Calculated properties

Q: What does LDA give for OsC$_2$ (space group Immm) (in the OsB$_2$ lattice)?
A: The mean density of states in a window of roughly ±0.4 eV centred on E$_F$ is 0.326 states/eV per atom.

Q: What does GGA-PBEsol give for Ir$_3$Pd (space group Pm$\bar{3}$m)?
A: The mean density of states in a window of roughly ±0.4 eV centred on E$_F$ is 1.416 states/eV per atom, the Voigt–Reuss–Hill shear modulus is 161.1 GPa, the polycrystalline Young's modulus (Hill) is 417.2 GPa, the maximum zone-centre vibrational frequency of the computational cell is 216.8 1/cm, the ΔE$_{mix}$ vs. Fm$\bar{3}$m Pd and Fm$\bar{3}$m Ir is 171.6 meV/atom and the Poisson's ratio (Voigt–Reuss–Hill average) is 0.295.

Q: What does GGA-PBEsol give for ZnCdO$_2$ (space group P4/mmm) (remark: doubtful)?
A: The mean density of states in a window of roughly ±0.4 eV centred on E$_F$ is 0.042 states/eV per atom.

Q: What does LDA give for Mg3TiB8 (space group P6/mmm)?
A: The mean density of states in a window of roughly ±0.4 eV centred on E$_F$ is 0.269 states/eV per atom.

Task: estimate the GGA-PBE result for rock-salt scandium monoselenide.
Answer: mean density of states in a window of roughly ±0.4 eV centred on E$_F$ 0.624 states/eV per atom

Task: estimate the GGA-PBEsol result for B2 MgRh.
Answer: mean density of states in a window of roughly ±0.4 eV centred on E$_F$ 0.816 states/eV per atom, Voigt–Reuss–Hill shear modulus 65.41 GPa, polycrystalline Young's modulus (Hill) 167.9 GPa, c$_{11}$ 190.3 GPa, c$_{12}$ 99.08 GPa and c$_{44}$ 83.30 GPa

Q: What does GGA-PBEsol give for TaNbAl$_6$ (space group Cmmm)?
A: The mean density of states in a window of roughly ±0.4 eV centred on E$_F$ is 0.169 states/eV per atom, the Voigt–Reuss–Hill shear modulus is 110.4 GPa, the polycrystalline Young's modulus (Hill) is 261.1 GPa, the maximum zone-centre vibrational frequency of the computational cell is 397.2 1/cm, the formation energy referenced to the I4/mmm phases of TaAl$_3$ and NbAl$_3$ is -0.969 meV/atom and the Poisson's ratio (Voigt–Reuss–Hill average) is 0.182.

Task: estimate the GGA-PBEsol result for PdSbS (space group P2$_1$3) (in the NiSbS lattice).
Answer: mean density of states in a window of roughly ±0.4 eV centred on E$_F$ 0.361 states/eV per atom

Task: estimate the GGA-PBE result for aluminum (space group Fmmm).
Answer: mean density of states in a window of roughly ±0.4 eV centred on E$_F$ 0.388 states/eV per atom

Task: estimate the PBEsol+SOC result for ZrScN2 (space group Pmmn) (2 + 2 superlattice).
Answer: mean density of states in a window of roughly ±0.4 eV centred on E$_F$ 0.219 states/eV per atom

Task: estimate the GGA-PBEsol result for Hf4CN3 (space group Pm-3m) (remark: doubtful).
Answer: mean density of states in a window of roughly ±0.4 eV centred on E$_F$ 0.259 states/eV per atom and formation energy referenced to the Fm$\bar{3}$m phases of HfC and HfN -38.87 meV/atom

Q: What does WC give for YLuCo$_6$B$_4$ (space group P6/mmm)?
A: The mean density of states in a window of roughly ±0.4 eV centred on E$_F$ is 0.637 states/eV per atom.

Task: estimate the r²SCAN result for B2 MgAg (space group Pm-3m).
Answer: mean density of states in a window of roughly ±0.4 eV centred on E$_F$ 0.271 states/eV per atom

Task: estimate the LDA result for TaV$_3$ (space group Fm$\bar{3}$m).
Answer: mean density of states in a window of roughly ±0.4 eV centred on E$_F$ 1.493 states/eV per atom and ΔE$_{mix}$ vs. Im$\bar{3}$m V and Im$\bar{3}$m Ta 43.56 meV/atom

Task: estimate the GGA-PBEsol result for Sc$_2$NiPd (space group Fm$\bar{3}$m).
Answer: mean density of states in a window of roughly ±0.4 eV centred on E$_F$ 0.704 states/eV per atom, Voigt–Reuss–Hill shear modulus 44.69 GPa, polycrystalline Young's modulus (Hill) 119.5 GPa, maximum zone-centre vibrational frequency of the computational cell 255.4 1/cm, formation energy referenced to the Pm$\bar{3}$m phases of ScNi and ScPd 18.38 meV/atom and Poisson's ratio (Voigt–Reuss–Hill average) 0.337

Task: estimate the GGA-PBEsol result for Nb$_3$Mo (space group Fm$\bar{3}$m).
Answer: mean density of states in a window of roughly ±0.4 eV centred on E$_F$ 0.995 states/eV per atom, maximum zone-centre vibrational frequency of the computational cell 244.0 1/cm and ΔE$_{mix}$ vs. Im$\bar{3}$m Mo and Im$\bar{3}$m Nb -58.81 meV/atom

Task: estimate the WC result for diamond cubic tin.
Answer: mean density of states in a window of roughly ±0.4 eV centred on E$_F$ 0.083 states/eV per atom

Q: What does GGA-PBEsol give for AlB2-type magnesium diboride?
A: The mean density of states in a window of roughly ±0.4 eV centred on E$_F$ is 0.233 states/eV per atom, the Voigt–Reuss–Hill shear modulus is 121.5 GPa, the polycrystalline Young's modulus (Hill) is 287.9 GPa, the c$_{11}$ is 443.4 GPa, the c$_{12}$ is 47.14 GPa and the c$_{13}$ is 45.10 GPa.
When it is measured, the shear modulus is 115.6 GPa (polycrystal, 295 K, resonant ultrasound spectroscopy) and the Young's modulus is 385 GPa (single crystal, 60 mN load, inclusion grains in sintered sample, nanoindentation).

Q: What does MS2 give for Hf$_3$TiB$_8$ (space group P6/mmm)?
A: The mean density of states in a window of roughly ±0.4 eV centred on E$_F$ is 0.109 states/eV per atom.

Task: estimate the GGA-PBE result for molybdenum.
Answer: mean density of states in a window of roughly ±0.4 eV centred on E$_F$ 0.663 states/eV per atom

Task: estimate the GGA-PBE result for Li$_3$Cu (space group Pm$\bar{3}$m).
Answer: mean density of states in a window of roughly ±0.4 eV centred on E$_F$ 0.348 states/eV per atom

Q: What does GGA-PBE give for MoW$_3$ (space group Fm$\bar{3}$m)?
A: The mean density of states in a window of roughly ±0.4 eV centred on E$_F$ is 0.509 states/eV per atom.

Task: estimate the AM05 result for B2 ScCu (space group Pm$\bar{3}$m).
Answer: mean density of states in a window of roughly ±0.4 eV centred on E$_F$ 0.813 states/eV per atom

Task: estimate the r²SCAN result for platinum.
Answer: mean density of states in a window of roughly ±0.4 eV centred on E$_F$ 1.463 states/eV per atom